Crystal; Symmetry; Method; Remark; Magnetization M [μB/atom]; lab value
TcSi; No. 198; r2SCAN; -; 0.00; -
V6Ga2H; No. 139; r2SCAN; -; 0.00; -
BiGeTe3; No. 162; optB86b-vdW; -; 0.00; -
La4PS3; I4/mmm; r2SCAN; -; 0.00; -
Mo4FeB3; I4/mcm; r2SCAN; -; 0.00; -
chalcopyrite magnesium silicon arsenide; -; r2SCAN; -; 0.00; -
Zr6C5; No. 12; r2SCAN; -; 0.00; -
Sc2TeO6 (scandium tellurate); No. 150; r2SCAN; -; 0.00; -
Ag2SiO3 (silver metasilicate); No. 19; r2SCAN; -; 0.00; -
YMg3Ga2; No. 71; r2SCAN; -; 0.00; -
Ni3MnTe4; No. 164; r2SCAN; -; 0.41; -
LaPt2Al5; No. 71; r2SCAN; -; 0.00; -
LiCo3Ga4; No. 47; r2SCAN; -; 0.00; -
CdIn2GeN4; No. 31; r2SCAN; -; 0.00; -
Sc2WO6; No. 150; r2SCAN; -; 0.00; -
δ-molybdenum mononitride; No. 186; r2SCAN; -; 0.00; -
Ti3AlC; No. 221; r2SCAN; -; 0.00; -
CuBe2GaS4; I-42m; r2SCAN; -; 0.00; -
θ-copper dialuminide; No. 140; r2SCAN; -; 0.00; -
LiSr2Ni16; No. 160; r2SCAN; -; 0.49; -
Ni2MnTe3; No. 11; r2SCAN; the magnetic order is undecided; 0.00; -
TiTa3C4; No. 221; r2SCAN; -; 0.00; -
BaUSi2O8; Cmcm; r2SCAN; -; 0.00; -
Hf2S (dihafnium sulfide); No. 194; r2SCAN; -; 0.00; -
CaLa2Bi2; P4/mbm; r2SCAN; -; 0.00; -
AlHf4N3; P63/mmc; r2SCAN; -; 0.00; -
BaPbF4; No. 123; r2SCAN; -; 0.00; -
BaCu2Ge; No. 59; r2SCAN; -; 0.00; -
Y3TaO7; No. 20; r2SCAN; -; 0.00; -
Fe3Co3Si2; No. 160; r2SCAN; -; 1.38; Fe1.5Co1.5Si (alloy, Fm-3m): saturation moment per atom = 1.405 μB (1.8 K, SQUID magnetometry)
Co3Si; Fm-3m; r2SCAN; -; 1.07; -
Ni4Cu3Si; No. 139; r2SCAN; -; 0.00; -